Simulation summary

Task: estimate the rev-vdW-DF2 result for MnGeO₂ (space group P4mm).
Answer: calculated band-gap energy 0.00 eV

Q: What does HSE06 give for LiInTe2 (space group P3m1)?
A: The calculated band-gap energy is 0.53 eV.
Measurements on LiInTe2 (chalcopyrite, I-42d) find a band gap of 1.46 eV.

Task: estimate the PBEsol result for strontium lanthanum gallate (space group I4mm) ((110) plane strained biaxially by -0.75%).
Answer: calculated band-gap energy 3.28 eV

Q: What does r2SCAN+D3(BJ) give for ordered GaP₀.₅As₀.₅ (space group Pm) (Pm atomic arrangement with 44% mixed pairs)?
A: The calculated band-gap energy is 1.62 eV.
Measurements on GaP0.5As0.5 (alloy, F-43m) find a band gap of 2.05 eV.

Task: estimate the HSEsol result for cubic perovskite rubidium lead triiodide (keeping the CsPbI₃ lattice).
Answer: calculated band-gap energy 1.93 eV

Q: What does LDA (VWN) give for MnFe2Co9 (space group P4/mmm)?
A: The calculated band-gap energy is 0.00 eV.

Q: What does PBE give for AlB₄N₄P (space group R3m)?
A: The calculated band-gap energy is 0.00 eV.

Q: What does HSE06@PBE give for Zn₃CaO₄ (space group Cm)?
A: The calculated band-gap energy is 3.07 eV.

Q: What does PBE+D3(BJ) give for NbHfSe₄ (space group P2/m) (P = 2 GPa)?
A: The calculated band-gap energy is 0.00 eV.

Task: estimate the HSE06@PBE result for NiAs-type barium monoxide (space group P6₃/mmc) (under uniaxial strain of -0.8% in the [11̄00] direction).
Answer: calculated band-gap energy 3.96 eV
Experimentally, unstrained BaO (Fm-3m) has a band gap of 3.9 eV.

Task: estimate the LDA result for Hg3In2S6 (space group P3m1).
Answer: calculated band-gap energy 0.00 eV

Q: What does PBEsol+U give for thallium(I) metavanadate (space group Pbcm)?
A: The calculated band-gap energy is 2.99 eV.

Q: What does HSE06 give for Ba2ZrTiO6 (space group Fm-3m)?
A: The calculated band-gap energy is 3.76 eV.
When Ba2ZrTiO6 (alloy, Pm-3m) is measured, the band gap is 3.3 eV (diffuse reflectance).

Task: estimate the PBE result for ordered Sc₀.₆In₀.₄N (space group I4/mmm) ((001) plane strained biaxially by +1.5%, remaining dimensions unchanged).
Answer: calculated band-gap energy 0.45 eV

Q: What does LDA give for ordered PbS₀.₆Te₀.₄ (space group I4/mmm) ((110) plane strained biaxially by +0.75%)?
A: The calculated band-gap energy is 0.00 eV.

Q: What does r2SCANh give for SrCaSn2O6 (space group I-42m)?
A: The calculated band-gap energy is 4.04 eV.

Task: estimate the vdW-DF-cx result for wurtzite GaN (space group P63mc) (+1.5% uniaxial strain along [11-20], other dimensions held).
Answer: calculated band-gap energy 1.69 eV
Experimentally, unstrained GaN (P63mc) has a band gap of 3.4 eV (bulk).

Q: What does HSE06@PBE give for ordered Na₀.₅Li₀.₅NbO₃ (space group R3) (under uniaxial strain of -1.6% in the [0001] direction)?
A: The calculated band-gap energy is 5.20 eV.

Task: estimate the PBE result for IrTe2 (space group P-3m1) (+0.75% uniaxial strain along [11-20]).
Answer: calculated band-gap energy 0.00 eV
As measured, unstrained IrTe2 (C2/m) has a band gap of 0 eV (a metal, no gap).

Q: What does PBE+SOC give for Ga₂InAs₃ (space group I4̄m2)?
A: The calculated band-gap energy is 0.00 eV.

Q: What does r2SCAN give for Mn3Ga (space group Pm-3n) (+1% uniaxial strain along [111], other dimensions held)?
A: The calculated band-gap energy is 0.00 eV.
Measurements on unstrained Mn3Ga (tetragonal DO22, I4/mmm) find a band gap of 0 eV (a metal, no gap).

Task: estimate the BLYP result for ordered Hf₀.₅Zr₀.₅Mo₂N₃ (space group R3) ((0001) plane strained biaxially by +1.6%).
Answer: calculated band-gap energy 0.00 eV

Q: What does GW (G₀W₀@PBE) give for ordered Zr₀.₅Hf₀.₅O₂ (space group P4̄m2) ((001) plane strained biaxially by +2%)?
A: The calculated band-gap energy is 5.41 eV.

Task: estimate the LDA result for YBiGaN3 (space group P3m1).
Answer: calculated band-gap energy 0.49 eV

Task: estimate the HSE03 result for ScLuAl2O6 (space group P-3m1).
Answer: calculated band-gap energy 5.40 eV

Q: What does HSE06@PBE give for NaBiS2 (space group R-3m) (-0.8% biaxial strain in the (0001) plane)?
A: The calculated band-gap energy is 2.17 eV.
In the lab, NaBiS2 (alloy, Fm-3m) shows a band gap of 1.4 eV (nanostructure, optical absorption).

Task: estimate the HSE06@PBE result for wurtzite boron monophosphide.
Answer: calculated band-gap energy 1.71 eV
Experimentally, BP (F-43m) has a band gap of 2.0 eV (298 K).

Q: What does PBEsol give for ordered Sn₀.₁₂₅Si₀.₈₇₅C (space group P3m1)?
A: The calculated band-gap energy is 0.72 eV.

Task: estimate the r2SCAN result for a two-dimensional (2D) nanosheet of tungsten(IV) oxide.
Answer: calculated band-gap energy 1.50 eV

Task: estimate the PBE result for Au₄BeO₆ (space group R3̄m).
Answer: calculated band-gap energy 0.39 eV

Q: What does HSE06@PBE give for PdCa₄O₆ (space group R3̄c)?
A: The calculated band-gap energy is 3.58 eV.

Task: estimate the HSE06 result for zinc-blende cadmium(II) sulfide ((001) plane strained biaxially by -2%).
Answer: calculated band-gap energy 2.18 eV
Experimentally, unstrained CdS (zincblende, F-43m) has a band gap of 2.4 eV (300 K, direct).